First-principles data

orthorhombic CoPb3S4 in Cmmm / PBEsol (remark: not the ground state) / average volume per atom 22.0 Å3/atom
cubic CaMn6O8 in Fm-3m / PBE+U / average volume per atom 15.1 Å3/atom
trigonal CaH12O6Br2 in P321, +0.5% [0001] uniaxial strain / LAK / average volume per atom 10.6 Å3/atom [experiment: unstrained CaH12O6Br2 (P321): volume = 11.04 Å³/atom (diffraction)]
tetrataenite (NiFe) / PBE / average volume per atom 11.5 Å3/atom [experiment: volume = 11.49 Å³/atom (diffraction)]
lacunar spinel Mo4GaS8 in F-43m / PBEsol / average volume per atom 17.4 Å3/atom [experiment: volume = 17.77 Å³/atom (diffraction)]
tetragonal Ba2SrTi3O9 in P4mm / rigid-ion Morse (force field) (remark: doubtful) / average volume per atom 12.6 Å3/atom
2H-gold / PBE / average volume per atom 18.2 Å3/atom [experiment: volume = 17.77 Å³/atom (diffraction)]
fluorite ceric oxide / r2SCAN / average volume per atom 13.4 Å3/atom [experiment: volume = 13.18 Å³/atom (298 K, diffraction)]
tetragonal Tl2Te5 in I4/m / PET-OMAD-S (machine-learned potential) / average volume per atom 33.9 Å3/atom
rhombohedral ordered Sn0.25Si0.75O2 in R3m / PBE / average volume per atom 19.9 Å3/atom
orthorhombic Bi3AlO6 in Imm2 / SevenNet-0 (machine-learned potential) / average volume per atom 14.8 Å3/atom
orthorhombic CoSi (cobalt monosilicide) in Pnma / MACE-MPA-0 (machine-learned potential) / average volume per atom 11.6 Å3/atom
rhombohedral SiC (carborundum) in R-3m, -1.6% [11-20] uniaxial strain / MEAM (force field) / average volume per atom 9.7 Å3/atom [experiment: unstrained SiC (R3m): volume = 10.36 Å³/atom (diffraction)]
fcc molybdenum / AM05 / average volume per atom 15.5 Å3/atom [experiment: Mo (Im-3m): volume = 15.58 Å³/atom (diffraction)]
HgTe in P6422 / Stillinger-Weber (force field) / average volume per atom 31.3 Å3/atom [experiment: HgTe (F-43m): volume = 33.70 Å³/atom (diffraction)]
1T-platinum(IV) selenide, +1.2% [1-100] uniaxial strain / PBE+D3(BJ) / average volume per atom 19.8 Å3/atom [experiment: unstrained PtSe2 (P-3m1): volume = 20.18 Å³/atom (diffraction)]
MnFePd3Ni3 in P-4m2 / PBEsol / average volume per atom 12.5 Å3/atom
rhombohedral La2Ag4PbGa in R-3m / PBE / average volume per atom 23.9 Å3/atom
monoclinic Sc3InGa2N6 in Cm, (001)-plane biaxial strain: +1.5% / PBEsol / average volume per atom 11.0 Å3/atom
orthorhombic CoNi2Si6 in Immm, (001)-plane biaxial strain: -1.5% / MACE-MPA-0 (machine-learned potential) / average volume per atom 13.0 Å3/atom
trigonal ordered In0.75Ga0.25Te0.25Se0.75 in P3m1, (0001)-plane biaxial strain: -1.2% / PBE+D3(BJ) / average volume per atom 28.9 Å3/atom
monoclinic In6AlAs3Sb4 in Cm, under 0.5 GPa pressure / PBEsol / average volume per atom 30.7 Å3/atom
NiB in Pnma / r2SCAN / average volume per atom 7.9 Å3/atom [experiment: NiB (Cmcm): volume = 8.02 Å³/atom (diffraction)]
monoclinic Cu2ZnSnSSe3 in Cm / PBE+D3 / average volume per atom 22.4 Å3/atom